PBEsol run on orthorhombic InAlSc3YN6 in No. 25, +1.6% uniaxial strain along [100] finished: lattice parameter along the a axis = 3.245 Å, unit-cell parameter b = 4.553 Å, length of lattice vector c = 9.510 Å, mass density = 5.314 g/cm³, mean nearest-neighbour distance = 2.235 Å, smallest first-neighbour distance of nitrogen = 2.158 Å
PBE run on tetragonal Sn2PbSrO6 in No. 123 finished: lattice parameter along the a axis = 4.119 Å, length of lattice vector c = 8.239 Å, mass density = 7.463 g/cm³, mean nearest-neighbour distance = 2.227 Å
r2SCAN run on monoclinic NbSiC2 in No. 6, +1.2% biaxial strain in the (001) plane finished: lattice parameter along the a axis = 6.002 Å, unit-cell parameter b = 3.247 Å, length of lattice vector c = 12.50 Å, mass density = 4.942 g/cm³, mean nearest-neighbour distance = 1.936 Å, smallest first-neighbour distance of niobium = 2.036 Å
r2SCAN run on wurtzite AlAs finished: lattice parameter along the a axis = 4.006 Å, length of lattice vector c = 6.588 Å, mass density = 3.697 g/cm³, mean nearest-neighbour distance = 2.456 Å, min. NN distance for Al = 2.456 Å; vs measured: AlAs (cubic, F-43m): density = 3.76 g/cm³ (300 K)
PBEsol run on cubic BiFeSrBaO6 in No. 216 finished: lattice parameter along the a axis = 8.185 Å, mass density = 7.096 g/cm³, mean nearest-neighbour distance = 2.113 Å
PBEsol run on monoclinic Ga8ScBa in No. 12 finished: lattice parameter along the a axis = 11.35 Å, unit-cell parameter b = 4.598 Å, length of lattice vector c = 8.187 Å, mass density = 6.123 g/cm³, mean nearest-neighbour distance = 2.653 Å, angle between the a and c axes of the conventional cell = 110.0 °
PBEsol run on Ti4Nb4C5 in Cm, +1.2% biaxial strain in the (001) plane finished: lattice parameter along the a axis = 10.69 Å, unit-cell parameter b = 6.224 Å, length of lattice vector c = 6.089 Å, mass density = 6.258 g/cm³, mean nearest-neighbour distance = 2.128 Å, smallest first-neighbour distance of titanium = 2.100 Å
r2SCAN run on GeCSi6 in R3, -1% biaxial strain in the (0001) plane finished: lattice parameter along the a axis = 8.828 Å, length of lattice vector c = 5.644 Å, mass density = 3.311 g/cm³, mean nearest-neighbour distance = 2.123 Å, smallest first-neighbour distance of carbon = 1.996 Å, d_max from C to its first coordination shell = 2.098 Å
PBE run on monoclinic Co4GeSi3 in No. 4 finished: lattice parameter along the a axis = 6.320 Å, unit-cell parameter b = 4.482 Å, length of lattice vector c = 6.356 Å, mass density = 7.241 g/cm³, mean nearest-neighbour distance = 2.331 Å, angle between the a and c axes of the conventional cell = 90.01 °
PBE run on A15 Cr3Si, at 4 GPa finished: lattice parameter along the a axis = 4.495 Å, mass density = 6.733 g/cm³, mean nearest-neighbour distance = 2.314 Å, smallest first-neighbour distance of silicon = 2.513 Å, d_max from Si to its first coordination shell = 2.513 Å, volume change = -1.577 %; vs measured: Cr3Si (A15, Pm-3n) at ambient pressure: density = 6430 kg/m³; Cr3Si (cubic, Pm-3n) at ambient pressure: a = 4.56 Å
PBEsol run on orthorhombic PdTiSi4 in No. 22, at 20 GPa finished: lattice parameter along the a axis = 4.552 Å, unit-cell parameter b = 7.656 Å, length of lattice vector c = 8.630 Å, mass density = 5.889 g/cm³, mean nearest-neighbour distance = 2.503 Å
PBEsol run on trigonal MoWCr2N4 in No. 156 (remark: doubtful) finished: lattice parameter along the a axis = 2.773 Å, length of lattice vector c = 21.54 Å, mass density = 10.18 g/cm³, mean nearest-neighbour distance = 2.065 Å, smallest first-neighbour distance of molybdenum = 2.143 Å, d_max from Mo to its first coordination shell = 2.217 Å
r2SCAN run on rutile-type FeF2, -1% biaxial strain in the (001) plane finished: lattice parameter along the a axis = 4.600 Å, length of lattice vector c = 3.364 Å, mass density = 4.377 g/cm³, smallest first-neighbour distance of iron = 1.965 Å, d_max from Fe to its first coordination shell = 2.119 Å, εzz (z normal to the (001) plane) = 1.025 %; vs measured: unstrained FeF2 (rutile, P42/mnm): a = 4.7, c = 3.3 Å, density = 4.28 g/cm³
PBEsol run on PbZrO3 in Amm2, at 1.5 GPa finished: lattice parameter along the a axis = 4.101 Å, unit-cell parameter b = 5.846 Å, length of lattice vector c = 5.967 Å, mass density = 8.042 g/cm³, mean nearest-neighbour distance = 2.090 Å, smallest first-neighbour distance of zirconium = 2.009 Å; vs measured: PbZrO3 (Pbam) at ambient pressure: density = 8.3 g/cm³; PbZrO3 (Amm2): a = 4.134, b = 5.89, c = 5.897 Å (diffraction, on the paper's own axes)
PBE+D3(BJ) run on W3ReS8 in P-6m2, at 1.5 GPa finished: lattice parameter along the a axis = 3.138 Å, length of lattice vector c = 23.73 Å, mass density = 8.162 g/cm³, mean nearest-neighbour distance = 2.400 Å, avg. NN distance at the W site (6 neighbors) = 2.403 Å
PBEsol run on rock-salt VC, at 15 GPa finished: lattice parameter along the a axis = 4.059 Å, mass density = 6.254 g/cm³, mean nearest-neighbour distance = 2.029 Å, smallest first-neighbour distance of carbon = 2.029 Å, d_max from C to its first coordination shell = 2.029 Å, volume change = -4.114 %; vs measured: VC (B1, Fm-3m) at ambient pressure: a = 4.172 Å; VC (face-centred cubic, Fm-3m) at ambient pressure: density = 5.77 g/cm³
PBE run on tetragonal CrTa2B2 in No. 127 finished: lattice parameter along the a axis = 5.936 Å, length of lattice vector c = 3.243 Å; vs measured: a = 5.905, c = 3.231 Å (powder, experimental cell quoted from ICSD 613557)
PBEsol run on rhombohedral Ni2Co2RuSi10 in No. 160 finished: lattice parameter along the a axis = 3.781 Å, length of lattice vector c = 47.62 Å, mass density = 5.216 g/cm³, mean nearest-neighbour distance = 2.299 Å, smallest first-neighbour distance of cobalt = 2.240 Å, d_max from Co to its first coordination shell = 2.329 Å
PBE+D3(BJ) run on rhombohedral Ga4Se3S in No. 160, -0.8% biaxial strain in the (0001) plane finished: lattice parameter along the a axis = 3.699 Å, length of lattice vector c = 47.33 Å, mass density = 4.867 g/cm³, mean nearest-neighbour distance = 2.430 Å, smallest first-neighbour distance of selenium = 2.455 Å, d_max from Se to its first coordination shell = 2.456 Å
PBEsol run on LiNbO2 in P63/mmc finished: lattice parameter along the a axis = 2.891 Å, length of lattice vector c = 10.39 Å, mass density = 5.821 g/cm³, mean nearest-neighbour distance = 2.110 Å; vs measured: a = 2.906, c = 10.447 Å (hexagonal, X-ray powder diffraction)
rev-vdW-DF2 run on rhombohedral Ge2Bi2Te5 in No. 160, +1.5% biaxial strain in the (0001) plane finished: lattice parameter along the a axis = 4.347 Å, length of lattice vector c = 53.41 Å, mass density = 6.846 g/cm³, mean nearest-neighbour distance = 2.997 Å, smallest first-neighbour distance of germanium = 2.858 Å, d_max from Ge to its first coordination shell = 2.866 Å; vs measured: unstrained Ge2Bi2Te5 (trigonal, P-3m1): density = 7.28 g/cm³ (87 K, from X-ray cell)
PBE run on monoclinic Sn4Cu3Au in No. 10, +0.8% biaxial strain in the (001) plane finished: lattice parameter along the a axis = 5.264 Å, unit-cell parameter b = 4.312 Å, length of lattice vector c = 7.269 Å, mass density = 8.679 g/cm³, mean nearest-neighbour distance = 2.677 Å, smallest first-neighbour distance of gold = 2.632 Å
PBEsol run on Na5InS4 in P21/m, +0.75% biaxial strain in the (010) plane finished: lattice parameter along the a axis = 6.751 Å, unit-cell parameter b = 8.699 Å, length of lattice vector c = 7.865 Å, mass density = 2.575 g/cm³, mean nearest-neighbour distance = 2.621 Å, smallest first-neighbour distance of indium = 2.471 Å
PBEsol run on tetragonal Zr2SnBaO6 in No. 123 finished: lattice parameter along the a axis = 4.162 Å, length of lattice vector c = 8.318 Å, mass density = 6.159 g/cm³, mean nearest-neighbour distance = 2.246 Å